How well do first-principles methods describe C12H16AgBF4N4O2 (P-4)?

Volume
- calculated, r2SCAN+rVV10: 10.11 Å³/atom
- lab: 11.48 Å³/atom (293 K, diffraction)